r²SCAN gives C2Zr3 [P6_3/mmc, hexagonal] a volume of 16 A^3/atom.
PBEsol predicts that MoTe4Ti [P-6m2, hexagonal] has a calculated electronic band gap of 0.0 eV.
PET-OMAD-S (machine-learned potential) predicts that C7Ta5W2 [R-3m, rhombohedral] has a volume of 11 A^3/atom.
PET-MAD-S 1.6 (machine-learned potential) predicts that AgIn2 [R3m, rhombohedral] has a volume of 23 A^3/atom. Experiment gives AgIn2 (I4/mcm) a volume of 22.17 Å³/atom (diffraction).
SevenNet-0 (machine-learned potential) predicts that HfZrTa2O8 [Pm] (remark: without LO-TO splitting) has a highest optical phonon frequency at Γ of 536 cm-1.
PBE predicts that Pb3ZrTi2O9 [Pm] (-0.5% uniaxial strain along [010]) (remark: doubtful) has a mh* (harmonic average over directions) of 0.521 m0.
HSE06 gives a 2D sheet of Hf2PtS5Se a calculated lowest direct bandgap of 2.029 eV.
MACE-MPA-0 (machine-learned potential) gives BiO6Pb2Ta [P4/mmm, tetragonal] (remark: without LO-TO splitting) a highest optical phonon frequency at Γ of 759 cm-1.
GW (G0W0@PBE) predicts that SnGeSi6 [R3m] (at 1 GPa) has a calculated lowest direct bandgap of 0.570 eV.
PBE gives V3Co4NiSi4 [Pm] (-0.8% biaxial strain in the (001) plane) a calculated electronic band gap of 0.0 eV.
PBEsol predicts that ordered Ge0.125Si0.875 [P3m1, trigonal] has a calculated lowest direct bandgap of 0.796 eV.
PBEsol predicts that ordered AlAs0.5Sb0.5 [P3m1, trigonal] (+2% equibiaxial strain in (0001)) has a strain energy of 8.197 meV atom⁻¹ and a mean in-plane stress σ∥ (positive = tensile) of 2.486 GPa.
Tersoff (force field) predicts that ordered Ge0.25Si0.75 [Cm, monoclinic] (+2% strain along [001], no Poisson relaxation) has a strain energy of 3.184 meV atom⁻¹ and an axial stress under uniaxial loading (tensile positive) of 2.220 GPa.
HSE06@PBE predicts that ordered HfS1.2Se0.8 [Cm, monoclinic] has a calculated electronic band gap of 1.3 eV. Experimentally, HfS1.2Se0.8 (alloy, CdI2-type layered hexagonal, P-3m1) has a band gap of 1.66 eV (300 K, optical absorption).
r²SCAN gives Sn3STe2 [P3m1] (P3m1 order with 33% unlike pairs) (remark: doubtful: it includes the strain energy of another functional's geometry) an energy relative to the P-3m1 ordering with 33% unlike pairs of -0.018 meV atom⁻¹.
r²SCAN gives wurtzite HgTe (under an applied pressure of 0.5 GPa) a calculated density of 7.741 g/cm3, an avg. NN distance rNN of 2.837 angstrom and a d_min(Hg–any atom) of 2.837 angstrom. Experimentally, HgTe (zincblende, F-43m) at ambient pressure has a density of 8.12 g/cm³ (calculated from unit cell).
rVV10 predicts that SnPb2C3 [Imm2] (remark: doubtful: it includes the strain energy of another functional's geometry) has an enthalpy of formation of 1.2 eV/atom.
SevenNet-l3i5+D3(BJ) (machine-learned potential) predicts that O6SnSr2Zr [I4/m, tetragonal] has a minimum optical phonon frequency ω_min at the Γ point (imaginary modes negative) of -91.31 cm-1.
PBEsol gives ordered Sn0.5Si0.5O2 [Cmmm, orthorhombic] (+2.4% equibiaxial strain in (001)) a longest O bond length in the first coordination shell of 2.317 angstrom and an ε⊥ (normal to the (001) plane) of -1.467 %.
LDA predicts that CoMn7 [Im-3m, cubic] has a magnetization M of 0.0 μB/atom.
LDA predicts that AlB3N4 [C2/m, monoclinic] (remark: doubtful: it includes the strain energy of another functional's geometry) has an enthalpy of formation of -1.2 eV/atom.
PBE gives FeCoB [Pbcm] (+1.5% uniaxial strain along [001]) a volume of 9 A^3/atom.
HSE06@PBE predicts that ordered Hf0.25Zr0.75O2 [Pmm2, orthorhombic] (+2% equibiaxial strain in (010)) has a calculated electronic band gap of 6.1 eV.
LDA predicts that ZrHfSi2 [Pmmm] has a volume of 17 A^3/atom.
PBE+U predicts that CoLiMnO3 [P-1, triclinic] has a magnetization M of 0.0 μB/atom.
PBEsol predicts that a 2D sheet of NbO2 (uniaxial strain of -1.6% parallel to the shortest primitive vector) has a calculated electronic band gap of 0.0 eV.
r²SCAN gives Ta5NbSb2 [P-4m2] (-2% biaxial strain in the (001) plane) a density of states within about 0.2 eV of the Fermi energy of 0.320 states/eV per atom, a strain energy of 20.54 meV atom⁻¹ and a mean in-plane stress σ∥ (positive = tensile) of -9.251 GPa.
PBE predicts that Ta2NbC3 [C2/c] has a calculated density of 12.11 g/cm3, an avg. NN distance rNN of 2.231 angstrom, an a of 5.483 angstrom, a cell parameter along the b axis of 9.496 angstrom, a c-axis length of 5.483 angstrom and a ∠(a, c) of the conventional cell of 109.4 degrees.
PBE+U predicts that Fe3AsO7 [R3m] has a magnetization M of 0.0 μB/atom.
PBE gives IScSe2Sn [I-4m2, tetragonal] a me* of 0.22 m0.
r²SCAN predicts that BiNbTe4 [Imma, orthorhombic] (-0.5% equibiaxial strain in (010)) has an a of 7.630 angstrom, a cell parameter along the b axis of 8.952 angstrom, a c-axis length of 12.13 angstrom, a calculated density of 6.511 g/cm3, an avg. NN distance rNN of 2.861 angstrom and a shortest bond length from Te to its first coordination sphere of 2.810 angstrom.
vdW-DF-cx predicts that ZnGeO2 [P4/nmm] (remark: doubtful: it includes the strain energy of another functional's geometry) has an enthalpy of formation of -1.1 eV/atom.